cupric sulfide (CuS) (space group P42/mmc, no. 131) / r²SCAN+D4 / mean atomic volume 17.6 Å3/atom [lab value: CuS (P63/mmc): volume = 16.97 Å³/atom (diffraction)]
Ag6GaBi (space group Pmm2, no. 25), under biaxial strain of -2.25% in the (001) plane, other dimensions fixed / SevenNet-0 (machine-learned potential) / strain energy 10.29 meV per atom / average in-plane normal stress (+ tensile, − compressive) -3.965 GPa